{"compound": "rhombohedral KBiSSe", "space_group": "R3m, No. 160", "method": "r2SCAN", "volumetric mass density [g cm⁻³]": 5.160, "average nearest-neighbour interatomic distance [angstrom]": 2.974, "lattice parameter a [angstrom]": 4.204, "c [angstrom]": 22.65, "average K-site bond length (6 nearest neighbors) [angstrom]": 3.253}
{"compound": "Zr4STe7", "space_group": "P3m1", "method": "rVV10", "volumetric mass density [g cm⁻³]": 5.850, "average nearest-neighbour interatomic distance [angstrom]": 2.895, "lattice parameter a [angstrom]": 3.925, "c [angstrom]": 27.46, "average Zr-site bond length (6 nearest neighbors) [angstrom]": 2.912}
{"compound": "Cd3Mg3S2Se4", "space_group": "P-3m1", "method": "PBEsol", "volumetric mass density [g cm⁻³]": 5.362, "average nearest-neighbour interatomic distance [angstrom]": 2.719, "lattice parameter a [angstrom]": 3.866, "c [angstrom]": 18.91, "average Mg-site bond length (6 nearest neighbors) [angstrom]": 2.727}
{"compound": "hexagonal Ni6InSb", "space_group": "P-6m2, No. 187", "method": "r2SCAN", "volumetric mass density [g cm⁻³]": 9.754, "average nearest-neighbour interatomic distance [angstrom]": 2.537, "lattice parameter a [angstrom]": 5.245, "c [angstrom]": 4.206, "average Ni-site bond length (12 nearest neighbors) [angstrom]": 2.601}
{"compound": "tetragonal CaRuCoSi2", "space_group": "I-4m2, No. 119", "method": "r2SCAN", "volumetric mass density [g cm⁻³]": 5.350, "average nearest-neighbour interatomic distance [angstrom]": 2.478, "lattice parameter a [angstrom]": 4.027, "c [angstrom]": 9.807, "average Co-site bond length (4 nearest neighbors) [angstrom]": 2.313}
{"compound": "monoclinic Ba2Ag5BiSe2S4", "space_group": "C2/m, No. 12", "method": "r2SCAN", "volumetric mass density [g cm⁻³]": 6.322, "average nearest-neighbour interatomic distance [angstrom]": 2.697, "lattice parameter a [angstrom]": 13.99, "lattice constant b [angstrom]": 4.298, "c [angstrom]": 11.49, "∠(a, c) of the conventional cell [degrees]": 95.35}
{"compound": "Au2Ga2S3Se", "space_group": "C2", "method": "HSE06", "volumetric mass density [g cm⁻³]": 6.646, "average nearest-neighbour interatomic distance [angstrom]": 2.337, "lattice parameter a [angstrom]": 12.12, "lattice constant b [angstrom]": 5.758, "c [angstrom]": 5.779, "∠(a, c) of the conventional cell [degrees]": 118.6}
{"compound": "inverse perovskite Sr3SnO", "method": "r2SCAN", "volumetric mass density [g cm⁻³]": 4.842, "average nearest-neighbour interatomic distance [angstrom]": 2.787, "lattice parameter a [angstrom]": 5.147, "mean separation ⟨d⟩ between strontium and its 2 closest neighbors [angstrom]": 2.574, "lab value": "density 4.78 g/cm³ (perovskite type), a = 5.138 Å (cubic antiperovskite, X-ray diffraction)"}
{"compound": "orthorhombic Ga3P2Sb", "space_group": "Imm2, No. 44", "method": "r2SCAN", "volumetric mass density [g cm⁻³]": 4.768, "average nearest-neighbour interatomic distance [angstrom]": 2.405, "lattice parameter a [angstrom]": 4.010, "lattice constant b [angstrom]": 12.03, "c [angstrom]": 5.674, "mean first-shell distance at the Ga site [angstrom]": 2.426}
{"compound": "hexagonal Rb2AgAuS2", "space_group": "P-6m2, No. 187", "method": "r2SCAN", "volumetric mass density [g cm⁻³]": 5.551, "average nearest-neighbour interatomic distance [angstrom]": 2.843, "lattice parameter a [angstrom]": 4.347, "c [angstrom]": 9.869, "average S-site bond length (3 nearest neighbors) [angstrom]": 2.510}
{"compound": "monoclinic HfZrO4 (HZO)", "space_group": "C2/m, No. 12", "method": "r2SCAN", "volumetric mass density [g cm⁻³]": 6.512, "average nearest-neighbour interatomic distance [angstrom]": 2.063, "lattice parameter a [angstrom]": 11.35, "lattice constant b [angstrom]": 4.003, "c [angstrom]": 8.007, "∠(a, c) of the conventional cell [degrees]": 110.6}
{"compound": "monoclinic Ba4Tl3InAs4", "space_group": "Cm, No. 8", "method": "r2SCAN", "volumetric mass density [g cm⁻³]": 6.406, "average nearest-neighbour interatomic distance [angstrom]": 3.037, "lattice parameter a [angstrom]": 23.33, "lattice constant b [angstrom]": 4.642, "c [angstrom]": 8.041, "∠(a, c) of the conventional cell [degrees]": 110.1}
{"compound": "monoclinic Zr4CuPd3Al4", "space_group": "P2/m, No. 10", "method": "r2SCAN", "volumetric mass density [g cm⁻³]": 6.990, "average nearest-neighbour interatomic distance [angstrom]": 2.738, "lattice parameter a [angstrom]": 5.306, "lattice constant b [angstrom]": 5.280, "c [angstrom]": 7.257, "∠(a, c) of the conventional cell [degrees]": 90.15}
{"compound": "tetragonal BaCaCu", "space_group": "I4mm, No. 107", "method": "r2SCAN", "volumetric mass density [g cm⁻³]": 3.933, "average nearest-neighbour interatomic distance [angstrom]": 3.188, "lattice parameter a [angstrom]": 3.791, "c [angstrom]": 14.16, "average Cu-site bond length (12 nearest neighbors) [angstrom]": 3.420}
{"compound": "CaGa3", "space_group": "Pm-3m", "method": "PBEsol", "volumetric mass density [g cm⁻³]": 5.373, "average nearest-neighbour interatomic distance [angstrom]": 3.009, "lattice parameter a [angstrom]": 4.255, "average Ga-site bond length (12 nearest neighbors) [angstrom]": 3.009}
{"compound": "monoclinic Li2Al2SeS3", "space_group": "C2, No. 5", "method": "HSE06", "volumetric mass density [g cm⁻³]": 2.451, "average nearest-neighbour interatomic distance [angstrom]": 2.320, "lattice parameter a [angstrom]": 11.73, "lattice constant b [angstrom]": 5.612, "c [angstrom]": 5.674, "∠(a, c) of the conventional cell [degrees]": 118.1}
{"compound": "triclinic Zn3CdAl4As4O4", "space_group": "P1, No. 1", "method": "HSE06", "volumetric mass density [g cm⁻³]": 4.736, "average nearest-neighbour interatomic distance [angstrom]": 2.031, "lattice parameter a [angstrom]": 6.079, "lattice constant b [angstrom]": 6.332, "c [angstrom]": 7.112, "mean separation ⟨d⟩ between zinc and its 3 closest neighbors [angstrom]": 2.108}
{"compound": "orthorhombic BeMgCd2Te2Se2", "space_group": "Cmm2, No. 35", "method": "r2SCAN", "volumetric mass density [g cm⁻³]": 4.978, "average nearest-neighbour interatomic distance [angstrom]": 2.480, "lattice parameter a [angstrom]": 8.549, "lattice constant b [angstrom]": 8.686, "c [angstrom]": 6.032, "mean separation ⟨d⟩ between tellurium and its 4 closest neighbors [angstrom]": 2.709}
{"compound": "hexagonal Sc3CoAl3Sn2", "space_group": "P-62m, No. 189", "method": "r2SCAN", "volumetric mass density [g cm⁻³]": 4.984, "average nearest-neighbour interatomic distance [angstrom]": 2.631, "lattice parameter a [angstrom]": 6.963, "c [angstrom]": 4.063, "average Sn-site bond length (9 nearest neighbors) [angstrom]": 2.920}
{"compound": "orthorhombic Ag3Al5", "space_group": "Pmm2, No. 25", "method": "PBEsol", "volumetric mass density [g cm⁻³]": 5.861, "average nearest-neighbour interatomic distance [angstrom]": 2.752, "lattice parameter a [angstrom]": 3.957, "lattice constant b [angstrom]": 5.893, "c [angstrom]": 5.571, "average Ag-site bond length (12 nearest neighbors) [angstrom]": 2.853}
{"compound": "orthorhombic Hf5VPd4", "space_group": "Cmmm, No. 65", "method": "r2SCAN", "volumetric mass density [g cm⁻³]": 12.36, "average nearest-neighbour interatomic distance [angstrom]": 2.803, "lattice parameter a [angstrom]": 4.845, "lattice constant b [angstrom]": 15.69, "c [angstrom]": 4.840, "mean separation ⟨d⟩ between vanadium and its 8 closest neighbors [angstrom]": 3.011}
{"compound": "monoclinic MgSiP2O8", "space_group": "C2/m, No. 12", "method": "r2SCAN", "volumetric mass density [g cm⁻³]": 3.364, "average nearest-neighbour interatomic distance [angstrom]": 1.581, "lattice parameter a [angstrom]": 7.547, "lattice constant b [angstrom]": 5.045, "c [angstrom]": 6.284, "∠(a, c) of the conventional cell [degrees]": 91.13}
{"compound": "monoclinic Ba3Rh6Zn2Cd", "space_group": "C2/m, No. 12", "method": "r2SCAN", "volumetric mass density [g cm⁻³]": 7.275, "average nearest-neighbour interatomic distance [angstrom]": 2.647, "lattice parameter a [angstrom]": 7.829, "lattice constant b [angstrom]": 13.56, "c [angstrom]": 6.058, "∠(a, c) of the conventional cell [degrees]": 115.4}
{"compound": "orthorhombic TaMoAu", "space_group": "Cmmm, No. 65", "method": "r2SCAN", "volumetric mass density [g cm⁻³]": 15.64, "average nearest-neighbour interatomic distance [angstrom]": 2.750, "lattice parameter a [angstrom]": 4.329, "lattice constant b [angstrom]": 13.71, "c [angstrom]": 3.392, "mean separation ⟨d⟩ between tantalum and its 12 closest neighbors [angstrom]": 2.911}
{"compound": "tetragonal Mo2PtNi", "space_group": "P4/mmm, No. 123", "method": "r2SCAN", "volumetric mass density [g cm⁻³]": 13.14, "average nearest-neighbour interatomic distance [angstrom]": 2.638, "lattice parameter a [angstrom]": 3.731, "c [angstrom]": 4.047, "average Pt-site bond length (12 nearest neighbors) [angstrom]": 2.714}
{"compound": "trigonal Cr6O", "space_group": "P-31m, No. 162", "method": "PBEsol", "volumetric mass density [g cm⁻³]": 7.346, "average nearest-neighbour interatomic distance [angstrom]": 1.916, "lattice parameter a [angstrom]": 4.521, "c [angstrom]": 4.189, "mean first-shell distance at the Cr site [angstrom]": 1.916}
{"compound": "hexagonal zinc selenide", "method": "r2SCAN", "volumetric mass density [g cm⁻³]": 5.266, "average nearest-neighbour interatomic distance [angstrom]": 2.453, "lattice parameter a [angstrom]": 4.000, "c [angstrom]": 6.571, "mean separation ⟨d⟩ between zinc and its 4 closest neighbors [angstrom]": 2.454, "lab value": "density 5.266 g/cm³ (wurtzite), a = 4.003, c = 6.54 Å (wurtzite)"}
{"compound": "Cs2SiGeH6", "space_group": "Pm", "method": "r2SCAN", "volumetric mass density [g cm⁻³]": 2.865, "average nearest-neighbour interatomic distance [angstrom]": 1.880, "lattice parameter a [angstrom]": 5.165, "lattice constant b [angstrom]": 5.866, "c [angstrom]": 7.510, "∠(a, c) of the conventional cell [degrees]": 108.4}
{"compound": "hexagonal HfZrZn", "space_group": "P63/mmc, No. 194", "method": "r2SCAN", "volumetric mass density [g cm⁻³]": 9.472, "average nearest-neighbour interatomic distance [angstrom]": 2.829, "lattice parameter a [angstrom]": 4.794, "c [angstrom]": 5.902, "average Zn-site bond length (11 nearest neighbors) [angstrom]": 3.002}
{"compound": "cubic CsYRuH6", "space_group": "F-43m, No. 216", "method": "r2SCAN", "volumetric mass density [g cm⁻³]": 4.724, "average nearest-neighbour interatomic distance [angstrom]": 1.948, "lattice parameter a [angstrom]": 7.733, "average Cs-site bond length (12 nearest neighbors) [angstrom]": 2.742}
{"compound": "monoclinic Sb2SeSTe", "space_group": "Cc, No. 9", "method": "r2SCAN", "volumetric mass density [g cm⁻³]": 4.760, "average nearest-neighbour interatomic distance [angstrom]": 2.587, "lattice parameter a [angstrom]": 6.981, "lattice constant b [angstrom]": 13.35, "c [angstrom]": 7.998, "∠(a, c) of the conventional cell [degrees]": 115.5}
{"compound": "CuAuAgIn", "space_group": "I-4m2", "method": "r2SCAN", "volumetric mass density [g cm⁻³]": 11.88, "average nearest-neighbour interatomic distance [angstrom]": 2.877, "lattice parameter a [angstrom]": 4.078, "c [angstrom]": 8.122, "average Cu-site bond length (12 nearest neighbors) [angstrom]": 2.879}